{"compound": "As2NaO7V", "space_group": "C2, monoclinic", "method": "PBE+U", "unit-cell parameter a [angstrom]": 6.967, "unit-cell parameter b [angstrom]": 8.673, "lattice parameter c [angstrom]": 4.804, "conventional-cell β [degrees]": 101.6}
{"compound": "FeNi6Pd", "space_group": "P4/mmm, tetragonal", "system": "(001) in-plane biaxial strain of +4.5%", "method": "DFT-PBEsol", "unit-cell parameter a [angstrom]": 3.701, "lattice parameter c [angstrom]": 6.647, "calculated density [g/cm^3]": 9.382, "mean NN distance [angstrom]": 2.462, "min. Ni–1NN distance [angstrom]": 2.435, "distance from Ni to its farthest first-shell neighbor [angstrom]": 2.617}
{"compound": "AlGa2InO6", "space_group": "R3, rhombohedral", "method": "DFT-PBE", "unit-cell parameter a [angstrom]": 5.143, "lattice parameter c [angstrom]": 13.65, "calculated density [g/cm^3]": 6.009, "mean NN distance [angstrom]": 1.953}
{"compound": "CdTe2Zn", "space_group": "R3m, rhombohedral", "system": "uniaxial strain ε = +2% along [11-20]", "method": "DFT-PBE", "unit-cell parameter a [angstrom]": 4.515, "lattice parameter c [angstrom]": 22.18, "calculated density [g/cm^3]": 5.434, "mean NN distance [angstrom]": 2.726, "min. Te–1NN distance [angstrom]": 2.675, "distance from Te to its farthest first-shell neighbor [angstrom]": 2.855}
{"compound": "MnO6Se2", "space_group": "P21/c, monoclinic", "system": "uniaxial strain ε = +1.5% along [001]", "method": "DFT (r2SCAN)", "unit-cell parameter a [angstrom]": 5.088, "unit-cell parameter b [angstrom]": 6.694, "lattice parameter c [angstrom]": 8.941, "calculated density [g/cm^3]": 4.078, "mean NN distance [angstrom]": 1.743, "min. Se–1NN distance [angstrom]": 1.719, "experimental value": "MnO6Se2 (P21/c): a = 5.061, b = 6.66 Å (single crystal, single-crystal X-ray diffraction, on the paper's own axes)"}
{"compound": "iron diboride (FeB2)", "space_group": "P6/mmm, hexagonal", "system": "uniaxial strain ε = +2.4% along [0001]", "method": "DFT-PBEsol", "unit-cell parameter a [angstrom]": 3.014, "lattice parameter c [angstrom]": 2.720, "calculated density [g/cm^3]": 6.011, "mean NN distance [angstrom]": 1.896, "min. B–1NN distance [angstrom]": 1.740, "distance from B to its farthest first-shell neighbor [angstrom]": 1.740, "experimental value": "unstrained FeB2 (P6/mmm): a = 3.045, c = 3.035 Å (diffraction)"}
{"compound": "Mg3PbS4", "space_group": "R3m, rhombohedral", "method": "DFT-PBEsol", "unit-cell parameter a [angstrom]": 4.045, "lattice parameter c [angstrom]": 42.35, "calculated density [g/cm^3]": 3.389, "mean NN distance [angstrom]": 2.491, "min. Mg–1NN distance [angstrom]": 2.445, "distance from Mg to its farthest first-shell neighbor [angstrom]": 2.480}
{"compound": "AlB2-type yttrium diboride", "system": "(0001) in-plane biaxial strain of -1%", "method": "DFT-PBE", "unit-cell parameter a [angstrom]": 3.263, "lattice parameter c [angstrom]": 3.873, "calculated density [g/cm^3]": 5.140, "mean NN distance [angstrom]": 2.156, "min. B–1NN distance [angstrom]": 1.884, "distance from B to its farthest first-shell neighbor [angstrom]": 1.884, "experimental value": "unstrained YB2 (AlB2 type, P6/mmm): a = 3.304, c = 3.846 Å, density = 5.05 g/cm³ (calculated from lattice parameters)"}
{"compound": "Co3NiSi8", "space_group": "C2/m, monoclinic", "system": "(001) in-plane biaxial strain of -1%", "method": "DFT-PBEsol", "unit-cell parameter a [angstrom]": 12.36, "unit-cell parameter b [angstrom]": 3.727, "lattice parameter c [angstrom]": 6.574, "calculated density [g/cm^3]": 5.119, "mean NN distance [angstrom]": 2.285, "min. Si–1NN distance [angstrom]": 2.274}
{"compound": "SSeSn2", "space_group": "Pmn21, orthorhombic", "method": "rev-vdW-DF2", "unit-cell parameter a [angstrom]": 4.109, "unit-cell parameter b [angstrom]": 11.47, "lattice parameter c [angstrom]": 4.408, "calculated density [g/cm^3]": 5.571, "mean NN distance [angstrom]": 2.716}
{"compound": "pseudobrookite-type magnesium dititanate", "system": "(001) in-plane biaxial strain of +0.5%", "method": "DFT-PBE", "unit-cell parameter a [angstrom]": 3.774, "unit-cell parameter b [angstrom]": 9.863, "lattice parameter c [angstrom]": 10.08, "calculated density [g/cm^3]": 3.543, "mean NN distance [angstrom]": 1.905, "min. O–1NN distance [angstrom]": 1.819, "experimental value": "MgTi2O5 (Cmcm): a = 3.745, b = 9.728, c = 9.99 Å (diffraction, on the paper's own axes); unstrained MgTi2O5 (Cmcm): density = 3.58 g/cm³"}
{"compound": "Al2GaIn2Sb5", "space_group": "R3m, rhombohedral", "system": "uniaxial strain ε = -0.5% along [1-100]", "method": "DFT-PBE", "unit-cell parameter a [angstrom]": 4.502, "lattice parameter c [angstrom]": 55.45, "calculated density [g/cm^3]": 4.907, "mean NN distance [angstrom]": 2.727, "min. Ga–1NN distance [angstrom]": 2.690, "distance from Ga to its farthest first-shell neighbor [angstrom]": 2.740}
{"compound": "TiCo2PtSi4", "space_group": "Pm", "method": "DFT-PBE", "unit-cell parameter a [angstrom]": 5.508, "unit-cell parameter b [angstrom]": 3.226, "lattice parameter c [angstrom]": 6.140, "calculated density [g/cm^3]": 7.200, "mean NN distance [angstrom]": 2.348, "conventional-cell β [degrees]": 90.50}
{"compound": "beta-tin monosulfide", "system": "uniaxial strain ε = -0.8% along [001]", "method": "rev-vdW-DF2", "unit-cell parameter a [angstrom]": 4.102, "unit-cell parameter b [angstrom]": 11.53, "lattice parameter c [angstrom]": 4.068, "calculated density [g/cm^3]": 5.206, "mean NN distance [angstrom]": 2.606, "min. S–1NN distance [angstrom]": 2.606, "experimental value": "unstrained SnS (herzenbergite, Pnma): density = 5.22 g/cm³"}
{"compound": "Bi4CoNi3O12", "space_group": "P-1, triclinic", "method": "PBE+U", "unit-cell parameter a [angstrom]": 5.492, "unit-cell parameter b [angstrom]": 5.725, "lattice parameter c [angstrom]": 7.832}
{"compound": "Cl8SbTa", "space_group": "Cmmm, orthorhombic", "system": "external pressure of 2 GPa", "method": "PBE+D3(BJ)", "unit-cell parameter a [angstrom]": 7.114, "unit-cell parameter b [angstrom]": 9.320, "lattice parameter c [angstrom]": 7.420, "calculated density [g/cm^3]": 3.958, "mean NN distance [angstrom]": 2.381, "min. Ta–1NN distance [angstrom]": 2.299}
{"compound": "CuAlOSe", "space_group": "R3m", "method": "PBE+D3(BJ)", "unit-cell parameter a [angstrom]": 3.079, "lattice parameter c [angstrom]": 21.55, "calculated density [g/cm^3]": 5.221, "mean NN distance [angstrom]": 2.186}
{"compound": "Ir2NiPtSi4", "space_group": "Amm2, orthorhombic", "system": "(010) in-plane biaxial strain of -2.4%", "method": "DFT-PBEsol", "unit-cell parameter a [angstrom]": 3.481, "unit-cell parameter b [angstrom]": 6.170, "lattice parameter c [angstrom]": 9.763, "calculated density [g/cm^3]": 11.89, "mean NN distance [angstrom]": 2.371, "min. Ir–1NN distance [angstrom]": 2.415}
{"compound": "Al2S3", "space_group": "R-3c", "system": "+3% biaxial strain in the (0001) plane", "method": "DFT-PBE", "unit-cell parameter a [angstrom]": 6.256, "lattice parameter c [angstrom]": 16.18, "calculated density [g/cm^3]": 2.728, "mean NN distance [angstrom]": 2.438, "min. S–1NN distance [angstrom]": 2.438, "distance from S to its farthest first-shell neighbor [angstrom]": 2.492, "experimental value": "unstrained Al2S3 (γ, R-3c): density = 2.36 g/cm³"}
{"compound": "N5Sc3Y2", "space_group": "R-3m, rhombohedral", "system": "uniaxial strain ε = -3% along [0001]", "method": "DFT-PBEsol", "unit-cell parameter a [angstrom]": 3.297, "lattice parameter c [angstrom]": 38.88, "calculated density [g/cm^3]": 5.209, "mean NN distance [angstrom]": 2.286, "min. N–1NN distance [angstrom]": 2.265, "distance from N to its farthest first-shell neighbor [angstrom]": 2.358}
{"compound": "zinc metavanadate (ZnV2O6)", "space_group": "C2, monoclinic", "system": "(001) in-plane biaxial strain of +0.8%", "method": "DFT-PBE", "remark": "doubtful: this method may have relaxed the cell to another structure than the given one", "unit-cell parameter a [angstrom]": 10.32, "unit-cell parameter b [angstrom]": 3.685, "lattice parameter c [angstrom]": 6.846, "calculated density [g/cm^3]": 3.361, "mean NN distance [angstrom]": 1.751, "min. Zn–1NN distance [angstrom]": 1.950}
{"compound": "CoO4Pt2Zn", "space_group": "P2/m, monoclinic", "system": "(100) in-plane biaxial strain of -2%", "method": "DFT-PBEsol", "unit-cell parameter a [angstrom]": 5.092, "unit-cell parameter b [angstrom]": 2.769, "lattice parameter c [angstrom]": 6.113, "calculated density [g/cm^3]": 11.51, "mean NN distance [angstrom]": 1.904, "min. Co–1NN distance [angstrom]": 1.865}
{"compound": "GaAlN2", "space_group": "P3m1", "system": "+1% biaxial strain in the (0001) plane", "method": "DFT-PBE", "unit-cell parameter a [angstrom]": 3.204, "lattice parameter c [angstrom]": 15.34, "calculated density [g/cm^3]": 4.555, "mean NN distance [angstrom]": 1.931, "min. Al–1NN distance [angstrom]": 1.909, "distance from Al to its farthest first-shell neighbor [angstrom]": 1.936}
{"compound": "LuO7Si2Y", "space_group": "C2, monoclinic", "method": "DFT (r2SCAN)", "unit-cell parameter a [angstrom]": 6.829, "unit-cell parameter b [angstrom]": 8.915, "lattice parameter c [angstrom]": 4.733, "calculated density [g/cm^3]": 5.089, "mean NN distance [angstrom]": 1.737, "conventional-cell β [degrees]": 101.9}
{"compound": "Cd3HgS4", "space_group": "P3m1, trigonal", "system": "uniaxial strain ε = +2% along [11-20]", "method": "DFT (r2SCAN)", "unit-cell parameter a [angstrom]": 4.166, "lattice parameter c [angstrom]": 13.51, "calculated density [g/cm^3]": 5.366, "mean NN distance [angstrom]": 2.553, "min. Hg–1NN distance [angstrom]": 2.568, "distance from Hg to its farthest first-shell neighbor [angstrom]": 2.577}
{"compound": "CdCu2O4Sn", "space_group": "I4mm, tetragonal", "system": "external pressure of 5 GPa", "method": "r2SCAN+D3(BJ)", "unit-cell parameter a [angstrom]": 5.491, "lattice parameter c [angstrom]": 6.219, "calculated density [g/cm^3]": 7.477, "mean NN distance [angstrom]": 2.036, "min. Cd–1NN distance [angstrom]": 2.384, "distance from Cd to its farthest first-shell neighbor [angstrom]": 2.384}
{"compound": "La2MgNi2", "space_group": "P4/mbm, tetragonal", "method": "DFT-PBE", "unit-cell parameter a [angstrom]": 7.589, "lattice parameter c [angstrom]": 3.932, "experimental value": "a = 7.654 Å (Mo2FeB2 type)"}
{"compound": "Cr2MoO6", "space_group": "Aea2, orthorhombic", "method": "PBE+U", "unit-cell parameter a [angstrom]": 5.392, "unit-cell parameter b [angstrom]": 15.57, "lattice parameter c [angstrom]": 5.421}
{"compound": "α-calcium fluoride", "system": "(111) in-plane biaxial strain of -0.5%", "method": "DFT (LDA)", "unit-cell parameter a [angstrom]": 5.317, "calculated density [g/cm^3]": 3.450, "mean NN distance [angstrom]": 2.299, "min. Ca–1NN distance [angstrom]": 2.299, "distance from Ca to its farthest first-shell neighbor [angstrom]": 2.313, "perpendicular strain ε⊥ along the (111) normal [%]": 0.500, "experimental value": "unstrained CaF2 (CaF2 type, Fm-3m): density = 3.18 g/cm³; unstrained CaF2 (Fm-3m): a = 5.45 Å"}
{"compound": "Si8TaW3", "space_group": "C2/m, monoclinic", "system": "uniaxial strain ε = +1% along [100]", "method": "DFT-PBE", "unit-cell parameter a [angstrom]": 8.676, "unit-cell parameter b [angstrom]": 3.233, "lattice parameter c [angstrom]": 12.59, "calculated density [g/cm^3]": 9.423, "mean NN distance [angstrom]": 2.637, "min. W–1NN distance [angstrom]": 2.621}
{"compound": "Al2GaO6Sc", "space_group": "R3, rhombohedral", "system": "uniaxial strain ε = +1.5% along [0001]", "method": "DFT-PBEsol", "unit-cell parameter a [angstrom]": 4.964, "lattice parameter c [angstrom]": 13.44, "calculated density [g/cm^3]": 4.595, "mean NN distance [angstrom]": 1.903, "min. Ga–1NN distance [angstrom]": 1.951, "distance from Ga to its farthest first-shell neighbor [angstrom]": 2.078}
{"compound": "layered Li2MnO3", "space_group": "C2/m, monoclinic", "system": "(001) in-plane biaxial strain of -3%", "method": "DFT (LDA)", "unit-cell parameter a [angstrom]": 4.688, "unit-cell parameter b [angstrom]": 8.105, "lattice parameter c [angstrom]": 4.949, "calculated density [g/cm^3]": 4.351, "mean NN distance [angstrom]": 1.899, "min. O–1NN distance [angstrom]": 1.862, "experimental value": "Li2MnO3 (C2/m): a = 4.937, b = 8.532, c = 5.03 Å (diffraction, on the paper's own axes); unstrained Li2MnO3 (monoclinic, C2/m): density = 3.9 g/cm³"}